Simulation summary

CuIn₂PSe₂ (I4̄m2), under 8 GPa / r2SCAN meta-GGA (remark: doubtful) / lowest Γ-point phonon frequency excluding acoustic modes (imaginary reported as negative) 34.34 cm-1
La₂Cu₃Ge (Pmm2) / r²SCAN+SOC / E_form -0.42 eV atom⁻¹
MnPd2In (Fm-3m), -0.75% biaxial strain in the (001) plane / DFT (PBEsol) / cell volume per atom 15.7 Å³/atom
SnPb₂SSe₂ (P3̄m1) / DFT (PBEsol) / E_form -0.51 eV atom⁻¹
InAl₂NP₂ (I4̄m2), -4.5% axial strain in the [001] direction / r2SCAN meta-GGA / cell volume per atom 17.5 Å³/atom
MgHgTe2 (I-42d) / r2SCAN meta-GGA / lowest Γ-point phonon frequency excluding acoustic modes (imaginary reported as negative) 25.37 cm-1 / direction-averaged lattice contribution to the thermal conductivity at 300 K 1.006 W/m·K / in-plane (⊥ c) lattice thermal conductivity at 300 K 1.020 W/m·K / lattice thermal conductivity in the c direction at 300 K 0.979 W/m·K / lattice thermal conductivity (κ_xx + κ_yy + κ_zz)/3 at 300 K with one isotope per element 1.013 W/m·K
Cs₂MgSiS₄ (I4̄2m) / HSE06 hybrid DFT / E_form -1.23 eV atom⁻¹
RuRh₃Ga₄ (P4/mmm) / PET-OMAD-S (machine-learned potential) / G_VRH 80.69 GPa / E_Hill 212.4 GPa / elastic stiffness constant C11 281.2 GPa / elastic stiffness constant C12 151.6 GPa / elastic stiffness constant C13 142.6 GPa / elastic stiffness constant C33 294.4 GPa
CdSnSb2 (I-42d) / DFT-LDA / E_form 0.01 eV atom⁻¹
ordered GaTe₀.₅Se₀.₅ (R3m), biaxial ε_∥ = -1.5%, (0001) plane / rev-vdW-DF2 / theoretical energy band gap 0.46 eV; vs measured: GaTe0.5Se0.5 (alloy, monoclinic, C2/m): band gap = 1.8 eV (nanostructure, photoluminescence)
Li₅InO₄ (C2/m) / vdW-DF-cx / cell volume per atom 10.9 Å³/atom
Sc₂In₂Y₃N₇ (R3m) / DFT (PBEsol) (remark: doubtful) / mean electronic dielectric constant ε_∞ 9.649 / direction-averaged lattice contribution to the thermal conductivity at 300 K 7.886 W/m·K / in-plane (⊥ c) lattice thermal conductivity at 300 K 8.871 W/m·K / lattice thermal conductivity in the c direction at 300 K 5.917 W/m·K / lattice thermal conductivity (κ_xx + κ_yy + κ_zz)/3 at 300 K with one isotope per element 7.889 W/m·K / n_avg (long-wavelength limit, mean over directions) 3.106